According to MACE-MPA-0 (machine-learned potential), ZnMg₂HgSeTe₃ (Amm2, No. 38) has a V/N of 32.2 Å^3/atom.

According to DFT (PBEsol), Ga₂Mg₆N (Fm-3m, No. 225) has a V/N of 17.5 Å^3/atom.

According to DFT (LDA), ordered Ta₀.₅Nb₀.₅Au₄ (Cmmm, No. 65) has a V/N of 16.7 Å^3/atom.

At the r2SCAN+D3(BJ) level, SrHOCl (P63mc) shows a V/N of 18.3 Å^3/atom.

At the hybrid DFT (HSE06) level, MgNiRuZr (F-43m, No. 216) shows a V/N of 15.4 Å^3/atom.

At the hybrid DFT (HSE06) level, GaZn₂LiO₄ (I-42m, No. 121) shows a V/N of 11.4 Å^3/atom.

At the DFT (r2SCAN) level, In₄LiF₅ (I4/m, No. 87) shows a V/N of 16.7 Å^3/atom.

At the PET-MAD-S 1.6 (machine-learned potential) level, AlRh₂Mo (P4/mmm, No. 123) shows a V/N of 13.9 Å^3/atom.

At the r2SCAN+D3(BJ) level, zinc selenide (ZnSe) shows a V/N of 22.4 Å^3/atom. In experiments on it, the volume is 22.76 Å³/atom (diffraction).

According to MS-B86bl, Sr2CuO3 (Immm) has a V/N of 15.0 Å^3/atom. When Sr2CuO3 (Immm) is measured, the volume is 14.54 Å³/atom (diffraction).

At the GFN1-xTB (tight binding) level, Pb₄SSe₂Te (R3m, No. 160) shows a V/N of 26.3 Å^3/atom.

At the DFT (PBEsol) level, NiPdBaSi (R3m, No. 160) shows a V/N of 20.6 Å^3/atom.